Formula	Space group	Case	Theory	Remark	Result	experiment
AgF6GaSn	P3	+3% biaxial strain in the (0001) plane, other dimensions held	r2SCAN meta-GGA	-	lowest optical-branch frequency at the BZ center (negative for an imaginary mode) 69.42 cm^-1; orientationally averaged electronic relative permittivity εr,∞ 2.888; directionally averaged long-wavelength refractive index 1.700; optical anisotropy Δn (ne − no) -0.093	-
Cd4S2SnTe3	R3m	-	DFT-LDA	doubtful: the gap is so narrow that the bands may be inverted	electron band mass 0.11 m_0	-
PdAu2Zn2	R-3m	-0.5% biaxial strain in the (0001) plane	HSE06 hybrid DFT	without LO-TO splitting	highest Γ-point phonon frequency 180 cm^-1	-
Cu2Ti	P4/nmm	-	DFT (PBEsol)	without LO-TO splitting	highest Γ-point phonon frequency 318 cm^-1	-
AlFe2Mn	Fm-3m	-	HSE06 hybrid DFT	not the ground state; doubtful	enthalpy of formation 0.12 eV atom⁻¹	-
TlIO3	R3m	-	DD-RSH-CAM	-	theoretical Eg^dir 5.072 eV	-
AsCdPSi	I212121	-	mBEEF	-	average volume per atom 22.5 A^3/atom	-
SSe3Sn4	Pmmm	-	DFT (PBEsol)	-	lowest optical-branch frequency at the BZ center (negative for an imaginary mode) -71.45 cm^-1	-
NbAsS	Immm	on the lattice of NbPS	HSE06 hybrid DFT	-	D(E) averaged from about 0.2 eV below to about 0.2 eV above EF 0.538 states/eV per atom	-
GeHg2Te4	I-42m	-	HSE06 hybrid DFT	-	theoretical energy gap 1.17 eV	GeHg2Te4 (I-4): band gap 0.4 eV (polycrystal, Goldsmid-Sharp estimate from the measured Seebeck maximum)
GeIn4S3	I4/mmm	+2% uniaxial strain along [100], other dimensions held	r2SCAN meta-GGA	-	D(E) averaged from about 0.2 eV below to about 0.2 eV above EF 0.249 states/eV per atom; elastic strain energy 2.703 meV/atom; σ (uniaxial, tension positive) 1.947 GPa	-
BiLi2S4Sb	P2/m	-	DFT (PBEsol)	-	transverse wave speed cT in a polycrystalline solid 2.435 km s⁻¹; θD from elastic constants 295.2 K	-
Al2As2GaP	I-4m2	+1.2% biaxial strain in the (001) plane	PET-OMat-S (machine-learned potential)	-	elastic strain energy 2.234 meV/atom; average of the two in-plane principal stresses (tension taken as positive) 1.295 GPa	-
Ta2W3Zr	P4/mmm	-	revTPSS	-	enthalpy of formation 0.02 eV atom⁻¹	-
Se5Ta2	Cmmm	-	HISS	-	average volume per atom 28.6 A^3/atom	-
CCoPtY2	P4/mmm	-	HSE06 hybrid DFT	without LO-TO splitting	highest Γ-point phonon frequency 823 cm^-1	-
SnTe6Ti2	C2/m	-	r2SCAN+rVV10	-	average volume per atom 30.0 A^3/atom	-
NTaTi3	Pm-3m	-	LDA+U	-	average volume per atom 14.4 A^3/atom	-
HfMoS6Ta	P3m1	-	r2SCAN+D3(BJ)	-	lowest optical-branch frequency at the BZ center (negative for an imaginary mode) 18.45 cm^-1	-
Cr2V3W7	Immm	+1.2% biaxial strain in the (100) plane	PET-OMAD-S (machine-learned potential)	-	lowest optical-branch frequency at the BZ center (negative for an imaginary mode) 114.3 cm^-1	-
AlNbO4	Cmmm	-	SevenNet-l3i5+D3(BJ) (machine-learned potential)	-	enthalpy of formation -2.72 eV atom⁻¹	-
Ca2OSe	I-42d	-	HSE06 hybrid DFT	-	enthalpy of formation -2.40 eV atom⁻¹	-
AgCuInSc	F-43m	+2% biaxial strain in the (001) plane	HSE06 hybrid DFT	-	average volume per atom 18.2 A^3/atom	-
CsKLi2Te4Zr	P2	on the lattice of CsKLi2ZrSe4	DD-RSH-CAM	-	theoretical energy gap 2.36 eV	-
karelianite (O3V2)	-	-2% biaxial strain in the (11-20) plane	r2SCAN meta-GGA	-	magnetic moment per atom 0.80 Bohr magnetons per atom	-
GeSi	R-3m	-	PET-OMat-S (machine-learned potential)	-	lowest optical-branch frequency at the BZ center (negative for an imaginary mode) 53.35 cm^-1	-
CoV2	I4/mcm	-	HSE06 hybrid DFT	-	average volume per atom 12.2 A^3/atom	-
NbMo2In9	Fmmm	-	HSE06 hybrid DFT	-	magnetic moment per atom 0.16 Bohr magnetons per atom	-
AuNbTiZr	Cmm2	-	PET-OMat-S (machine-learned potential)	-	highest phonon frequency at q = 0 for the cell used in the calculation 244.5 cm^-1	-
B2CaO7Sc2	R32	at 2 GPa	r2SCAN meta-GGA	without LO-TO splitting	highest Γ-point phonon frequency 1258 cm^-1	-
AuCs5OSSe	P4mm	-	r2SCAN+D4	-	orientationally averaged electronic relative permittivity εr,∞ 3.280; directionally averaged long-wavelength refractive index 1.811; optical anisotropy Δn (ne − no) 0.120	-
Ba4C3F	Pm-3m	-	HSE06 hybrid DFT	doubtful: it includes the strain energy of another functional's geometry	enthalpy of formation 0.44 eV atom⁻¹	-